Computed values

Q: What does optB88-vdW give for 1T-CrTe2?
A: The net moment is 0.82 μB/atom.
When CrTe2 (P-3m1) is measured, the saturation moment per atom is 0.5667 μB.

Task: estimate the r2SCAN+D3 result for hcp Tc (P63/mmc).
Answer: volume 14.1 Å³/atom
In the lab, it shows a volume of 14.30 Å³/atom (diffraction).

Task: estimate the LAK result for half-Heusler ZrCoSb.
Answer: longitudinal speed of sound 5.59 km/s, transverse speed of sound 3.26 km/s and Debye temperature 398 K
As measured, it has a longitudinal speed of sound of 5.488 km/s (half-Heusler, ceramic), a transverse speed of sound of 3.144 km/s (half-Heusler, ceramic) and a Debye temperature of 392 K (polycrystal, from elastic constants, from speeds of sound).

Q: What does PBE0 give for orthorhombic Sb2Se3 (remark: without LO-TO splitting)?
A: The top optical phonon is 246 cm-1.
Experiment gives Sb2Se3 (Pnma) a highest zone-centre phonon of 213.3 cm⁻¹ (orthorhombic Pbnm, single crystal, Raman spectroscopy).

Q: What does r2SCAN0 give for hexagonal Sc3In (P63/mmc)?
A: The lattice constant a is 6.389 Å and the lattice constant c is 5.226 Å.
Measurements on it find a = 6.42, c = 5.18 Å (X-ray diffraction).

Q: What does RPBE give for RbBO2 (R-3c)?
A: The energy of formation is -2.16 eV/atom.
In the lab, it shows a formation enthalpy of -971 kJ/mol (298 K).

Q: What does r2SCAN give for andradite garnet Ca3Fe2Si3O12?
A: The spin moment of Fe is 3.99 μB.

Q: What does r2SCAN+rVV10 give for MgCu2-type NdPt2?
A: The energy of formation is -1.13 eV/atom.
Measurements on it find a formation enthalpy of -293.8 kJ/mol (powder, direct synthesis calorimetry).

Task: estimate the r2SCANh result for KBH4 (P42/nmc).
Answer: theoretical least direct gap 7.30 eV

Task: estimate the LDA result for CaAl4O7 (C2/c).
Answer: energy of formation -3.37 eV/atom
As measured, CaAl4O7 (C2/c) has a formation enthalpy of -950.7 kcal/mol (298 K).

Q: What does RPBE give for β-pyrochlore RbOs2O6?
A: The net moment is 0.00 μB/atom.

Q: What does r2SCAN0 give for macedonite (PbTiO3)?
A: The volume is 13.0 Å³/atom.
Experimentally, PbTiO3 (P4mm) has a volume of 12.67 Å³/atom (158 K, diffraction).